Simulation summary

1. alpha-Sr2VO4, (001) facet: r2SCAN (remark: on (001), with the saddle 0.78 eV below the gas) Ea(H2O(g) dissociative adsorption, r2SCAN) 0.00 eV
2. CsHg2AuSi2Te6 (space group P-1): r²SCAN+rVV10 formation energy -0.24 eV/atom
3. Ge2Ta2O9 (space group C2/c): DD-r²SCANH with spin-orbit coupling Eg^dir − Eg (DD-r2SCANH) 0.34 eV
4. LiCu2TaTe4 (space group P-42m), (001) facet: r²SCAN+rVV10 surface formation energy 0.34 J m-2
5. PaTc3B2 (space group P6/mmm): r2SCAN B0 254 GPa
6. KB21H18 (space group P63/m): r2SCAN volume 9.6 Å3/atom [experimental value: KB21H18 (C2): volume = 9.38 Å³/atom (diffraction)]
7. ordered Cd0.5Zn0.5P2 (space group P41), (110) facet: r2SCAN surface formation energy 0.75 J m-2
8. AlNbCl8 (space group Immm): r²SCAN+rVV10 volume 26.8 Å3/atom
9. ordered Ba0.5Ca0.5O2 (space group P4/mbm): r2SCAN density 4.44 g cm⁻³, signed distance to the hull of all other phases (positive above) 86 meV/atom, atomization energy per atom 4.60 eV/atom
10. LiAlSiC2 (space group P21/c): r2SCAN density 2.67 g cm⁻³, signed distance to the hull of all other phases (positive above) 82 meV/atom, atomization energy per atom 5.19 eV/atom
11. Tm3YS6 (space group R3): r2SCAN volume 24.4 Å3/atom
12. Mn3FeOs4 (space group Amm2), (100) surface, slab: large: r2SCAN E_ads(N) from r2SCAN -1.46 eV, E_ads(O) from r2SCAN -0.99 eV, r²SCAN adsorption energy difference ΔE_N* − ΔE_O* -0.46 eV
13. Mg2Zr3N5 (space group Cmmm), (110) surface: r2SCAN surface formation energy 1.54 J m-2
14. Ta4CN3 (space group C2), (110) facet: r2SCAN surface formation energy 3.06 J m-2
15. V2Mo4N7 (space group P63/mcm): r2SCAN magnetic moment per atom 0.00 μB/atom
16. KNbN2 (space group C2/c): r²SCAN+rVV10 volume 19.6 Å3/atom